How well do first-principles methods describe CeCo4B4 (P42/nmc)?

Volume: lab: 10.04 Å³/atom (diffraction); 10.13 Å³/atom (diffraction) | calculated: DFT (PBE) 9.93 Å³/atom; r2SCAN meta-GGA 9.87 Å³/atom